First-principles data

AlB2-type VB2
functional: optB86b-vdW
bulk modulus K: 288 GPa
expt.: bulk modulus = 322 GPa

andradite (Ca3Fe2Si3O12)
functional: vdW-DF3-opt2
bulk modulus K: 146 GPa
expt.: bulk modulus = 159 GPa (andradite, single crystal, isothermal, static compression)

cubic perovskite SrGeO3
functional: optB86b-vdW
bulk modulus K: 174 GPa
expt.: bulk modulus = 194 GPa (powder X-ray diffraction in a diamond anvil cell)

zinc-blende ZnS (F-43m)
functional: optB86b-vdW
bulk modulus K: 74 GPa
expt.: bulk modulus = 77.1 GPa

β-FeB
functional: MS2
bulk modulus K: 260 GPa
expt.: bulk modulus = 248 GPa (powder, X-ray diffraction in a diamond anvil cell to 24 GPa)

CuH (P63mc)
functional: OFR2
bulk modulus K: 124 GPa
expt.: bulk modulus = 72 GPa (wurtzite, powder, equation of state from earlier experiment)

monoclinic InTaO4
functional: PBEsol
bulk modulus K: 181 GPa
expt.: bulk modulus = 179 GPa (wolframite)

hcp Re (P63/mmc)
functional: revPBE
bulk modulus K: 359 GPa
expt.: bulk modulus = 362.85 GPa (298 K)